Computed values

vdW-DF3-opt2 predicts that auricupride (Cu3Au) has a C33 of 189 GPa, a C44 of 68.2 GPa and a C66 of 68.2 GPa. In the lab, it shows a C44 of 66.3 GPa (fcc, single crystal, ordered).

MS2 gives Ni3V2O8 [Cmce] a bulk elastic modulus of 144 GPa. Measurements on it find a bulk modulus of 139 GPa (kagome staircase, orthorhombic, 298 K, third-order Birch-Murnaghan fit, hydrostatic data up to 7.6 GPa, synchrotron powder XRD).

rVV10 gives yttrium gallium garnet (Y3Ga5O12) a polycrystalline shear modulus G of 79.8 GPa, an isotropic modulus of elasticity E of 205 GPa, a Poisson's ratio (polycrystalline average) of 0.282, a C11 of 255 GPa, a C12 of 107 GPa and a C13 of 107 GPa. Experimentally, it has a shear modulus of 92 GPa (garnet, single crystal, average from measured elastic constants, Brillouin scattering), a Young's modulus of 235 GPa (garnet, single crystal, average from measured elastic constants, Brillouin scattering), a Poisson's ratio of 0.28 (garnet, single crystal, average from measured elastic constants, Brillouin scattering), a C11 of 290 GPa (garnet) and a C12 of 117.3 GPa (garnet, single crystal, 300 K).

vdW-DF2 predicts that cubic boron arsenide has a formation energy of 0.08 eV/atom.

r2SCANh gives Bi4GeTe7 [P-3m1] a formation energy of -0.22 eV/atom. Measurements on it find a formation enthalpy of -191 kJ/mol (quantitative DTA).

r2SCAN0 predicts that Mn7SiO12 [I41/acd] has a cell volume per atom of 10.2 Å³/atom. Measurements on it find a volume of 10.19 Å³/atom (diffraction).

r2SCAN+rVV10 predicts that CdCl2-type CoCl2 [R-3m] has a spin moment of cobalt of 2.60 μB. Experiment gives it an ordered moment of 3.1 μB (rhombohedral, for Co, neutron diffraction).

DFT-LDA predicts that cubic strontium chloride has a C33 of 81.9 GPa, a C44 of 11.7 GPa and a C66 of 11.7 GPa. As measured, SrCl2 (Fm-3m) has a C44 of 9.72 GPa (195 K, ultrasonic pulse echo).

revPBE+D3 gives rhombohedral FLiBe (Li2BeF4) [#148] an a-axis length of 13.390 Å and a lattice constant c of 8.975 Å. In experiments on it, a = 13.281, c = 8.888 Å (X-ray diffraction).

B3LYP gives otavite (CdCO3) [R-3c] a formation energy of -1.46 eV/atom. Experimentally, it has a formation enthalpy of -750.6 kJ/mol.

G₀W₀@r2SCAN gives orthorhombic BaSn2S5 [#56] (on the r2SCAN+rVV10 structure) a theoretical band gap E_g of 2.75 eV. Experiment gives BaSn2S5 (orthorhombic) a band gap of 2.35 eV (single crystal, approximate value).

r2SCAN+rVV10 predicts that tetragonal barium titanate has a theoretical band gap E_g of 2.23 eV. As measured, BaTiO3 (P4mm) has a band gap of 3.3 eV (n-type).

HSE06+D3 predicts that 1T-TiS2 [P-3m1] has a theoretical minimum direct energy gap of 1.07 eV.

vdW-DF-cx gives monoclinic molybdenum sesquisulfide (Mo2S3) [#11] a formation energy of -0.82 eV/atom. In the lab, it shows a formation enthalpy of -102 kcal/mol (298 K).

rev-vdW-DF2 gives LaAl [Cmcm] a formation energy of -0.43 eV/atom.

DFT (PBE) predicts that monoclinic lanthanum dititanate (La2Ti2O7) [#4] has an a-axis length of 7.786 Å, a b-axis length of 5.612 Å, a lattice constant c of 13.262 Å and a β of 98.49 °. As measured, it has a = 7.809, b = 5.546, c = 13.014 Å (powder diffraction, on the paper's own axes).

B3LYP predicts that orthorhombic iridium diselenide (IrSe2) [#62] (on the r2SCAN structure) has a theoretical band gap E_g of 1.07 eV. Measurements on it find an optical gap of 1.0 eV (298 K, approximate).

r2SCAN+D4 predicts that orthorhombic lanthanum tritelluride (LaTe3) [#63] has an a-axis length of 4.402 Å, a b-axis length of 26.785 Å and a lattice constant c of 4.425 Å. Experimentally, it has a = 4.404, c = 4.421 Å (single crystal, synchrotron X-ray diffraction, on the paper's own axes).

optB86b-vdW gives orthorhombic dicobalt silicide a cell volume per atom of 10.5 Å³/atom. Experimentally, Co2Si (Pnma) has a volume of 10.89 Å³/atom (diffraction).

PET-OMat (a learned potential that was trained on PBE), at its own relaxed structure and not DFT's predicts that Re2O7 [P212121] has a cell volume per atom of 16.6 Å³/atom. As measured, Re2O7 (P212121) has a volume of 14.38 Å³/atom (diffraction).

B3LYP gives tetragonal Na3SbS4 [P-421c] (remark: without LO-TO splitting) a top zone-centre optical mode of 382 1/cm.

r2SCANh predicts that trigonal STGS (Sr3Ga3TaSi2O14) [#150] has a theoretical minimum direct energy gap of 5.73 eV.

PBE+U gives berthierite (FeSb2S4) a longitudinal elastic wave velocity of 3.25 km/s, a transverse sound velocity of 1.95 km/s and a Debye temperature (Θ_D) of 218 K. In experiments on FeSb2S4 (Pnma), the Debye temperature is 247 K (orthorhombic berthierite, ceramic, calorimetric, heat capacity below 6 K).

r2SCAN+U gives BaMnF4 [Cmc21] a cell volume per atom of 15.9 Å³/atom. As measured, BaMnF4 (Cmc21) has a volume of 16.13 Å³/atom (296 K, diffraction).